crystal; space group; system; functional; remark; result; lab value
thallium (Tl); #194; -; DFT-PBE; -; "electronic density of states near the Fermi level (within about 0.2 eV) 0.442 states/eV per atom; VRH shear modulus G 5.14 GPa; VRH Young's modulus 14.51 GPa; elastic stiffness constant C11 29.92 GPa; elastic stiffness constant C12 25.45 GPa; elastic stiffness constant C13 22.16 GPa"; shear modulus = 2.67 GPa, Young's modulus = 7.9 GPa (hcp, 298 K), C11 = 40.8 GPa (hexagonal, single crystal, 298 K, adiabatic), C12 = 35.4 GPa (single crystal, 300 K), C13 = 29.9 GPa (hexagonal, single crystal, 298 K)
Cs3Ag3Bi2; #187; -; PET-OMAD-S (machine-learned potential); -; lowest zone-centre optic mode frequency (negative when imaginary) -59.03 1/cm; -
magnesium sulfate (MgSO4); #63; -2.25% [010] uniaxial strain; DFT-r2SCAN; -; atomic volume 10.8 Å3/atom; unstrained MgSO4 (Cmcm): volume = 11.03 Å³/atom (300 K, diffraction)
SnGeSi2O8; #1; uniaxial [001] strain of +1.5%, laterally clamped; DFT-PBEsol; -; effective mass of electrons 1.03 m_e; -
SiGeC2; #187; -0.75% biaxial strain parallel to (10-10); rev-vdW-DF2; -; calculated energy gap 1.43 eV; -
Mg2GaAl3O8; #8; uniaxial [010] strain of +1.5%, laterally clamped; PBEsol+D3; -; calculated energy gap 3.23 eV; -
Fe3Co3Ga2C; #99; -; PET-OMat-S (machine-learned potential); -; elastic stiffness constant C44 96.51 GPa; -
W3SnSe3Te5; #6; -; PBE+D3(BJ); -; atomic volume 24.0 Å3/atom; -
Ti3Co3Ge2Si; P-62m; +1% biaxial strain in the (0001) plane; DFT-PBEsol; doubtful: the average over energy may be far from the value at the Fermi level itself, and can even change the other way; electronic density of states near the Fermi level (within about 0.2 eV) 0.895 states/eV per atom; -
FeScO3; #155; at the lattice parameters of FeAlO3; DFT-PBEsol; -; net spin moment 0.20 μB per atom; -
Ga2NSb; #156; -; WC; -; average v_F 5.095 10⁵ m/s; -
Zn3STe2; #21; biaxially strained by +2.4% in the (001) plane, cell otherwise fixed; HSE06@PBE; -; calculated min. direct gap 1.864 eV; -
NiCu3Al4; #47; +2.4% [100] uniaxial strain; PW91; doubtful: the k-mesh, or the interpolation on it, may be too coarse; electronic density of states near the Fermi level (within about 0.2 eV) 0.220 states/eV per atom; -
HfSeTe; #156; external pressure of 2 GPa; PBE+D3(BJ); -; "cell parameter a 3.736 angstrom; unit cell dimension c 6.224 angstrom; density 8.499 g/cm³; mean distance to the closest neighbouring atom 2.717 angstrom; mean distance d_avg of the 6 nearest atoms from the Hf site 2.753 angstrom"; -
magnesium zirconate (MgZrO3); #8; -1.2% biaxial strain parallel to (001); DFT-PBE; doubtful; harmonic average of the effective mass of holes over crystal directions 3.183 m_e; -
AlCdInO4; R3m; at 7.5 GPa; DFT-PBEsol; -; effective mass of electrons 0.24 m_e; -
Al2TaNbN4O2; #1; +2% biaxial strain parallel to (001); DFT-PBE; -; "strain energy 6.189 meV/atom; mean in-plane normal stress in the tension-positive convention 3.122 GPa"; -
W3MoSe8; #25; -1.5% biaxial strain parallel to (010); GFN1-xTB (tight binding); -; effective mass of electrons 0.58 m_e; -
fluorite-type CoSi2; Fm-3m; -; PW91; -; "electronic density of states near the Fermi level (within about 0.2 eV) 0.351 states/eV per atom; average v_F 7.382 10⁵ m/s; VRH shear modulus G 65.25 GPa; VRH Young's modulus 174.7 GPa; elastic stiffness constant C11 238.3 GPa; elastic stiffness constant C12 151.1 GPa"; Young's modulus = 160 GPa, C11 = 225 GPa (single crystal, 298 K, ultrasonic), C12 = 138 GPa (single crystal, 298 K, ultrasonic)
Hf3Se5Te; #156; -; PBE+D3(BJ); doubtful; electronic density of states near the Fermi level (within about 0.2 eV) 0.140 states/eV per atom; -
In2Ga2SSe3; #156; -; DFT-PBEsol; -; calculated min. direct gap 0.340 eV; -
ZrTi2; #191; -; DFT-PBEsol; -; "electronic density of states near the Fermi level (within about 0.2 eV) 1.087 states/eV per atom; average v_F 2.524 10⁵ m/s"; -
geikielite (magnesium titanate); #148; -; GLLB-SC; doubtful; harmonic average of the effective mass of holes over crystal directions 3.135 m_e; -
GeSi7C8; #6; at the lattice parameters of SnSi7C8; GFN1-xTB (tight binding); -; harmonic average of the effective mass of holes over crystal directions 1.004 m_e; -
BaAl2HfO6; #123; external pressure of 7.5 GPa; HSE06@PBE; -; calculated min. direct gap 4.386 eV; -
ScCd4; #87; -; DFT-PBEsol; -; atomic volume 20.8 Å3/atom; -
TiMoS2Se2; #156; -; LAK; doubtful: it includes the strain energy of another functional's geometry; formation energy from the elements -0.95 eV per atom; -
Pb2AlSbO6; #123; -; MACE-MPA-0 (machine-learned potential); -; "VRH shear modulus G 88.02 GPa; VRH Young's modulus 219.7 GPa; elastic stiffness constant C11 263.2 GPa; elastic stiffness constant C12 93.69 GPa; elastic stiffness constant C13 97.92 GPa; elastic stiffness constant C33 210.1 GPa"; -
MoReS2Se2; #156; -; PBE+D3(BJ); -; formation energy from the elements -0.53 eV per atom; -
MgZn5O6; R3; -1% biaxial strain in the (0001) plane; MACE-MPA-0 (machine-learned potential); -; atomic volume 12.2 Å3/atom; -
Zn4SnSiO8; F-43m; -; PBE+D3; -; atomic volume 11.0 Å3/atom; -
C14 Laves phase NbFe2; P63/mmc; -1% biaxial strain in the (0001) plane; PET-OMat-S (machine-learned potential); -; "strain energy 1.818 meV/atom; mean in-plane normal stress in the tension-positive convention -2.268 GPa"; -